TaWO4 in P-421m by r2SCAN-L → DOS near E<sub>F</sub> (about ±0.4 eV) 0.356 states/eV per atom
Zr-Au-Zn compound Zr<sub>3</sub>AuZn<sub>2</sub> in P4/mmm, no. 123 by r2SCAN → E<sub>form</sub> -0.37 eV per atom
zincite (zinc(II) oxide), uniaxial strain ε = +0.5% along [1-100] by PBEsol → cell volume per atom 11.8 Å³/atom; vs measured: unstrained ZnO (P63mc): volume = 11.90 Å³/atom (298 K, diffraction)
calcium cadmium aluminum selenide (CaCd<sub>2</sub>Al<sub>2</sub>Se<sub>6</sub>) in P1, no. 1 by PET-OMAD-S (machine-learned potential) → cell volume per atom 28.0 Å³/atom
Be2Zn2TeSe3 in Pm, -1% biaxial strain in the (100) plane by r2SCAN → a-axis lattice constant 6.476 Å, lattice constant b 3.844 Å, unit-cell parameter c 6.718 Å, volumetric mass density 5.098 g/cc, average nearest-neighbor distance ⟨d<sub>NN</sub>⟩ 2.324 Å, distance from selenium to the closest atom in its first coordination shell 2.250 Å
barium osmium bismuth oxide (Ba<sub>2</sub>OsBiO<sub>6</sub>) in R-3, no. 148, uniaxial strain ε = -0.75% along [1-100] by r2SCAN+D3(BJ) (remark: not the ground state) → largest atomic spin magnetic moment 1.624 Bohr magnetons
manganese monosulfide in Cmc2<sub>1</sub>, no. 36, in the unit cell of MnSe by PBEsol → maximum phonon frequency at Γ (simulation cell) 261.5 cm-1, largest atomic spin magnetic moment 4.178 Bohr magnetons; vs measured: unstrained MnS (Fm-3m): ordered moment = 4.54 μB (for Mn, at 4.2 K, by neutron diffraction)
In3BAsSb3 in R3m by LDA (remark: doubtful: it includes the strain energy of another functional's geometry) → E<sub>form</sub> 0.20 eV per atom
Fr2AsIBr4 in I4mm by PBEsol → Debye temperature derived from elastic moduli 102.3 K
calcium lead selenide (Ca<sub>2</sub>PbSe<sub>3</sub>) in P-3m1, no. 164 by r2SCAN → theoretical bandgap energy 2.15 eV
InB<sub>3</sub>N<sub>3</sub>As in P3m1, no. 156 by r2SCAN → volumetric mass density 4.474 g/cc, average nearest-neighbor distance ⟨d<sub>NN</sub>⟩ 1.658 Å, a-axis lattice constant 2.713 Å, unit-cell parameter c 15.39 Å, average distance from the B site to its first coordination shell 1.677 Å
Hf-Ag compound Hf<sub>3</sub>Ag in P4/mmm, no. 123 by LDA (remark: doubtful) → mean magnitude of the group velocity on the Fermi surface 2.750 10⁵ m/s
chromium monocarbide in Fm-3m, no. 225, biaxial ε<sub>∥</sub> = +1.6%, (110) plane by LDA → DOS near E<sub>F</sub> (about ±0.2 eV) 1.074 states/eV per atom, mean magnitude of the group velocity on the Fermi surface 3.079 10⁵ m/s, largest atomic spin magnetic moment 0.001 Bohr magnetons
InGa<sub>3</sub>NAs<sub>3</sub> in Cm, no. 8 by HSE06 → excess enthalpy over a mechanical mixture of Cm Ga<sub>4</sub>NAs<sub>3</sub> and Cm In<sub>4</sub>NAs<sub>3</sub> 55.94 meV per atom
tantalum niobium vanadium carbide (Ta<sub>3</sub>NbV<sub>2</sub>C<sub>6</sub>) in P3m1, no. 156 by TPSS → cell volume per atom 10.5 Å³/atom
Y-Ga compound YGa in Cmcm, no. 63 by LDA → DOS near E<sub>F</sub> (about ±0.2 eV) 0.883 states/eV per atom, mean magnitude of the group velocity on the Fermi surface 2.878 10⁵ m/s
K-Na-Bi compound K<sub>2</sub>NaBi in P6<sub>3</sub>/mmc, no. 194, biaxial ε<sub>∥</sub> = -3%, (0001) plane by HSE06 → relative change in the (0001) interplanar spacing 1.559 %
barium magnesium oxide (Ba<sub>2</sub>MgO<sub>3</sub>) in Immm, no. 71 by HSE06 → volumetric mass density 5.670 g/cc, average nearest-neighbor distance ⟨d<sub>NN</sub>⟩ 2.389 Å, unit-cell parameter c 11.24 Å
YAsO<sub>3</sub> in R3m, no. 160 by MACE-MPA-0 (machine-learned potential) (remark: without LO-TO splitting) → highest Γ-point phonon frequency 700 cm-1
Zr<sub>2</sub>V<sub>2</sub>CN in P2/m, no. 10 by r2SCAN+D3(BJ) → Debye temperature derived from elastic moduli 550.2 K
Pb<sub>4</sub>GeSn<sub>3</sub> in Cmm2, no. 35 by PBEsol → E<sub>form</sub> 0.21 eV per atom
cubic barium disilicide, +2% (111) biaxial strain, out-of-plane dimension fixed by r2SCAN → strain energy 8.813 meV per atom, mean biaxial stress (tension positive) 2.626 GPa
LiBaSF in P4/nmm, no. 129 by PBEsol → low-frequency dielectric constant 11.3
Ti-Ni compound TiNi<sub>2</sub> in Fd-3m, no. 227 by PET-OMat-S (machine-learned potential) → E<sub>form</sub> -0.37 eV per atom
tantalum nickel silicide (TaNiSi) in F-43m, no. 216 by TM → cell volume per atom 14.7 Å³/atom
sodium lanthanum hafnium oxide (NaLaHf<sub>2</sub>O<sub>6</sub>) in R3, no. 146 by r2SCAN → G<sub>Hill</sub> 67.45 GPa, VRH Young's modulus 176.4 GPa, single-crystal elastic constant C11 291.0 GPa, single-crystal elastic constant C12 120.2 GPa, single-crystal elastic constant C13 95.20 GPa
Mg<sub>4</sub>SnGeO<sub>8</sub> in P3m1, no. 156 by r2SCAN+D3(BJ)-ATM → cell volume per atom 11.4 Å³/atom
Ti-Fe-Rh compound Ti<sub>3</sub>FeRh<sub>2</sub> in P4/mmm, no. 123, in the unit cell of Zr<sub>3</sub>FeRh<sub>2</sub> by vdW-DF2 (remark: doubtful) → net spin moment 0.12 μB per atom
Al-Pd-Cu compound AlPd<sub>2</sub>Cu in Fm-3m, no. 225 by r2SCAN → E<sub>form</sub> -0.63 eV per atom
strontium hexafluorozirconate in P312, no. 149 by r2SCAN → E<sub>form</sub> -4.10 eV per atom
Ti-Cr-Ni-Al compound TiCrNiAl in F-43m, no. 216, uniaxial strain ε = -2.4% along [001] by MACE-MPA-0 (machine-learned potential) → lowest zone-centre optic mode frequency (negative when imaginary) 191.0 cm-1
LaPtGa3 in I4mm by N12 → E<sub>form</sub> -0.89 eV per atom